Q: What does PBEsol give for orthorhombic MnFePtCo [Imm2, #44] (-3.6% uniaxial strain along [100])?
A: The mean atomic volume is 11.7 Å³/atom.

Task: estimate the MACE-MPA-0 (machine-learned potential) result for triclinic Co2PdSe4 [P-1, #2] (P-1 order).
Answer: mean atomic volume 18.0 Å³/atom

Q: What does PBEsol give for orthorhombic Ti2W3O12 [Pbcn, #60]?
A: The mean atomic volume is 17.2 Å³/atom.

Q: What does TM give for Cr2GaC MAX phase?
A: The mean atomic volume is 10.8 Å³/atom.

Task: estimate the r2SCAN result for cubic HfB12 [Fm-3m, #225].
Answer: mean atomic volume 7.7 Å³/atom

Task: estimate the PET-OMat-S (machine-learned potential) result for orthorhombic Ag2PdSe2 [Cmc21, #36].
Answer: mean atomic volume 21.4 Å³/atom

Task: estimate the r2SCAN result for Sr2Au2Bi [Immm].
Answer: mean atomic volume 28.6 Å³/atom

Q: What does r2SCAN give for Zr2MoSi2 [P4/mbm]?
A: The mean atomic volume is 17.1 Å³/atom.

Task: estimate the PBEsol result for hexagonal La3IrNi2Pb3 [P-62m, #189] (-1.5% biaxial strain in the (0001) plane).
Answer: mean atomic volume 22.4 Å³/atom

Q: What does PBEsol give for tetragonal BaMg2AgSi [I4mm, #107]?
A: The mean atomic volume is 24.4 Å³/atom.

Task: estimate the MACE-MPA-0+D3(BJ) (machine-learned potential) result for monoclinic In2TaNbO8 [P2, #3].
Answer: mean atomic volume 12.4 Å³/atom

Q: What does PET-OMAD-S (machine-learned potential) give for monoclinic Y2Ge2Te7 [C2/m, #12]?
A: The mean atomic volume is 34.3 Å³/atom.

Task: estimate the PET-OMat-S (machine-learned potential) result for NiAgGa4 [P4/mmm] (-3% uniaxial strain along [001]).
Answer: mean atomic volume 17.6 Å³/atom

Q: What does r2SCAN+D3(BJ) give for monoclinic N [P21, #4]?
A: The mean atomic volume is 19.4 Å³/atom.

Q: What does BEEF-vdW give for orthorhombic CO [Pnma, #62] (at 0.5 GPa)?
A: The mean atomic volume is 20.9 Å³/atom.

Q: What does PET-OMAD-S (machine-learned potential) give for monoclinic W2Mo2NbCrC6 [Cm, #8] (-3.6% biaxial strain in the (001) plane)?
A: The mean atomic volume is 9.6 Å³/atom.

Task: estimate the HSE06 result for rhombohedral In3Se3S [R-3m, #166].
Answer: mean atomic volume 26.7 Å³/atom

Q: What does PBEsol give for cubic Rb3TaS4 [I-43m, #217]?
A: The mean atomic volume is 31.6 Å³/atom.

Q: What does HSE06 give for trigonal PbAs2O6 [P-31m, #162]?
A: The mean atomic volume is 12.7 Å³/atom.

Q: What does PET-MAD-S 1.6+D3(BJ) (machine-learned potential) give for triclinic C28H30O2S2 [P-1, #2] (at 1 GPa)?
A: The mean atomic volume is 8.7 Å³/atom.
Experimentally, C28H30O2S2 (P-1) at ambient pressure has a volume of 9.95 Å³/atom (293 K, diffraction).

Q: What does MACE-MPA-0 (machine-learned potential) give for rhombohedral HgIn4Sb4Te [R3m, #160]?
A: The mean atomic volume is 36.4 Å³/atom.

Task: estimate the HSE06+D3(BJ) result for 6R-TaSe2 (at 4.5 GPa).
Answer: mean atomic volume 18.9 Å³/atom
In experiments on TaSe2 (P63/mmc) at ambient pressure, the volume is 21.58 Å³/atom (diffraction).

Q: What does PBEsol give for monoclinic CoPt3 [C2/m, #12] (spins parallel)?
A: The mean atomic volume is 14.1 Å³/atom.
As measured, CoPt3 (Pm-3m) has a volume of 14.06 Å³/atom (diffraction).

Q: What does PBEsol give for triclinic K2AlGaSe4 [P1, #1]?
A: The mean atomic volume is 29.3 Å³/atom.